triclinic CuVF8 (P-1, triclinic) by r²SCAN+U -> volumetric mass density 3.34 g/cc, decomposition energy ΔE_d (compound minus competing phases) 11 meV atom⁻¹
rhombohedral Ba2AgIO6 (R-3, rhombohedral) by HSEsol -> cell volume per atom 14.8 Å³ per atom
CrPdP (Pnma) by r²SCAN -> magnetic moment per atom 1.02 μB per atom
ScMoReOs (F-43m) by r²SCAN -> magnetic moment per atom 0.00 μB per atom
α-B6O by r²SCAN -> volumetric mass density 2.62 g/cc, decomposition energy ΔE_d (compound minus competing phases) -40 meV atom⁻¹, cohesive energy per atom 6.43 eV atom⁻¹ [experiment: density = 2.64 g/cm³ (B4C type, powder)]
hexagonal Th2Mn12P7 (P-6, hexagonal) by r²SCAN -> site magnetic moment (max.) 3.78 μB, magnitude of the spin polarization at the Fermi level 10 %
trigonal BaMnIrO6 (P-31c, trigonal) by r²SCAN+U -> cell volume per atom 14.5 Å³ per atom
cubic Na5Ni3H12 (Im-3m, cubic) by GGA-PBE -> magnetic moment per atom 0.00 μB per atom
CeCoGe2 (Cmcm) by r²SCAN -> magnetic moment per atom 0.00 μB per atom
cubic Mn3Co4Sn (Im-3m, cubic) by GGA-PBE -> site magnetic moment (max.) 2.99 μB, magnetization 1.51 T, magnitude of the spin polarization at the Fermi level 92 %, FM stabilisation energy against the most favourable competing order 80 meV per magnetic atom
Cu3BI6 (P1) by HSE06+D3 -> E_form -0.13 eV atom⁻¹
antifluorite Li2S (Fm-3m) by GGA-PBE -> cell volume per atom 15.5 Å³ per atom [experiment: volume = 15.62 Å³/atom (diffraction)]
(H3O)4K3Na(SO4)4 (Pc) by r²SCAN+rVV10 -> cell volume per atom 11.3 Å³ per atom
hexagonal LiCoAs (P-62m, hexagonal) by r²SCAN -> calculated electronic band gap 0.00 eV
spinel AlV2O4 (Fd-3m, cubic) by GGA-PBE -> magnetic moment per atom 0.00 μB per atom
orthorhombic Cs2CrBr2Cl2 (Cmce, orthorhombic) by GGA-PBE -> cell volume per atom 36.0 Å³ per atom
monoclinic Bi2Hf5S13 (C2/m, monoclinic) by r²SCAN+rVV10 -> volumetric mass density 6.00 g/cc, decomposition energy ΔE_d (compound minus competing phases) 54 meV atom⁻¹, cohesive energy per atom 5.34 eV atom⁻¹
hexagonal Mn2PCl (P-6m2, hexagonal) by r²SCAN+rVV10 -> magnetic moment per atom 0.00 μB per atom
orthorhombic YCoGa2 (Cmmm, orthorhombic) by r²SCAN -> cell volume per atom 17.7 Å³ per atom
tetragonal Ag3Hg2In3Te8 (P-4, tetragonal) by r²SCAN+rVV10 (remark: the crystal is unstable) -> energy change ΔE on separating out solid tellurium 0.22 eV per Te atom
ThSnOSe2 (P4/nmm) by r²SCAN+rVV10 -> magnetic moment per atom 0.00 μB per atom
tetragonal Rb2SbCl6 (I41/amd, tetragonal) by HSEsol -> calculated electronic band gap 0.89 eV
Na2ZrGe2O7 (C2/c) by r²SCAN -> cell volume per atom 12.9 Å³ per atom
Li2CaSiO4 (I-42m) by AFQMC on cohesion (against r²SCAN) -> auxiliary-field quantum Monte Carlo correction to the cohesive energy -0.01 eV atom⁻¹